crystal  space group  system  method  remark  ω_max(Γ) [cm^-1]  measured
AgAuTe  Cmcm  -3% uniaxial strain along [001]  PBEsol  without LO-TO splitting  190  -
SnPbSi6  R3m  on the lattice of SnGeSi6  PBE  without LO-TO splitting  474  -
CaTeO₄  Cmcm  -  MACE-MPA-0 (machine-learned potential)  without LO-TO splitting  790  -
ordered Ca₀.₅Sr₀.₅SnO₃  P4/mmm  -  MACE-MPA-0 (machine-learned potential)  without LO-TO splitting  752  -
ScCu₂  I4/mmm  at 15 GPa  PET-OMAD-S (machine-learned potential)  without LO-TO splitting  313  -
SiGe  P3m1  at 3 GPa  GFN1-xTB (tight binding)  without LO-TO splitting  460  Si0.5Ge0.5 (diamond-type random alloy, Fd-3m): highest zone-centre phonon = 490 cm⁻¹ (film, 300 K, Raman scattering)
Sn₃CdO₄  Cm  -  LDA  doubtful: it relaxed to a cell whose proportions differ from the given one's by over 8%; without LO-TO splitting  552  -
Pb3In2O6  I4/mmm  -  r2SCAN  without LO-TO splitting  590  -
CsCl-type RuSi  -  -1% uniaxial strain along [110]  PBE  without LO-TO splitting  242  -
YScTi₂O₇  C2  -  SevenNet-l3i5 (machine-learned potential)  without LO-TO splitting  830  -
In₃PAs₂  P3m1  -  PBEsol  without LO-TO splitting  305  -
ScHS₂  Cmc2₁  -  PET-OMat-S+D3(BJ) (machine-learned potential)  without LO-TO splitting  2474  -
KCaF₃  Pm3̄m  -  PBEsol  without LO-TO splitting  429  -
FePd  Pm3̄m  -  PET-OMat-S (machine-learned potential)  not the ground state; without LO-TO splitting  179  -
ordered WSe₀.₅Te₁.₅  P3m1  -  rVV10  without LO-TO splitting  258  -
W4N3  I4/mmm  -  SevenNet-0 (machine-learned potential)  without LO-TO splitting  457  -
PtPdSi  F4̄3m  -1.5% uniaxial strain along [001]  PBE  without LO-TO splitting  315  -
W₂PtNi  Pmmm  -  r2SCAN  without LO-TO splitting  222  -
Ba2OBr2  Cmmm  -  RPBE  without LO-TO splitting  337  -
GaAlNP  R3m  -  PET-MAD-S 1.6 (machine-learned potential)  without LO-TO splitting  680  -
PdFe₂Pt₄Ni₅  Pmm2  -  MACE-MPA-0 (machine-learned potential)  without LO-TO splitting  236  -
TiNbAl₄  F222  -  PET-OMat-S (machine-learned potential)  without LO-TO splitting  334  -
BeZnS₂  R3m  +3% biaxial strain in the (0001) plane  r2SCAN  without LO-TO splitting  568  -
ordered Hf₀.₅Ti₀.₅O₂  I4̄m2  -  PBE  without LO-TO splitting  660  -